Computed values

According to HSE06, IrTe6I3 [R-3c] has an electronic dielectric constant of 11.4, an index of refraction of 3.38, a n$_{max}$ − n$_{min}$ of 0.911, a below-gap reflectance of 0.295 and a clamped-ion polarisability of 63.8 Å³ per formula unit.
At the HSE06 level, tetragonal KLiSe [P4/nmm] shows an electronic dielectric constant of 3.71, an index of refraction of 1.93, a n$_{max}$ − n$_{min}$ of 0.046, a below-gap reflectance of 0.100 and a clamped-ion polarisability of 8.29 Å³ per formula unit.
At the HSE06 level, rhombohedral KIO$_{3}$ [R3] shows an electronic dielectric constant of 3.11, an index of refraction of 1.76, a n$_{max}$ − n$_{min}$ of 0.118, a below-gap reflectance of 0.076 and a clamped-ion polarisability of 8.77 Å³ per formula unit. Experiment gives KIO3 (P1) a refractive index of 1.8317 (at 589 nm, middle principal value).
According to r2SCAN and r2SCAN+rVV10, monoclinic Hf$_{2}$Se$_{3}$S$_{3}$ [Pm] has an electronic dielectric constant of 7.69, a lattice contribution to the permittivity ε$_{latt}$ of 2.97, an index of refraction of 2.77, a n$_{max}$ − n$_{min}$ of 0.667, a below-gap reflectance of 0.221 and a clamped-ion polarisability of 29.6 Å³ per formula unit.
According to HSE06, tetragonal Ba$_{2}$V$_{2}$OSe$_{2}$F$_{2}$ [I4/mmm] has an electronic dielectric constant of 4.71, an index of refraction of 2.17, a n$_{max}$ − n$_{min}$ of 0.260, a below-gap reflectance of 0.136 and a clamped-ion polarisability of 22.7 Å³ per formula unit.
According to r²SCAN, orthorhombic LiYSiO$_{4}$ [Pnma] (remark: has imaginary modes) has an electronic dielectric constant of 3.00, an index of refraction of 1.73, a n$_{max}$ − n$_{min}$ of 0.042, a below-gap reflectance of 0.072, a clamped-ion polarisability of 8.00 Å³ per formula unit and a highest LO frequency of the IR-active modes of 1069 cm-1.
According to HSE06, cubic perovskite CsPbF$_{3}$ has an electronic dielectric constant of 2.72, an index of refraction of 1.65, a n$_{max}$ − n$_{min}$ of 0.000, a below-gap reflectance of 0.060 and a clamped-ion polarisability of 9.82 Å³ per formula unit. As measured, it has a refractive index of 1.599 (powder, at 589 nm, grain immersion).
At the r2SCAN and r2SCAN+rVV10 level, tetragonal PbS [I4/mmm] shows an electronic dielectric constant of 10.1, a lattice contribution to the permittivity ε$_{latt}$ of 143, an index of refraction of 3.18, a n$_{max}$ − n$_{min}$ of 0.839, a below-gap reflectance of 0.272 and a clamped-ion polarisability of 10.2 Å³ per formula unit. In the lab, PbS (Fm-3m) shows a refractive index of 3.88 (at 413.3 nm). In the lab, PbS (rock-salt, Fm-3m) shows an electronic permittivity of 18.4.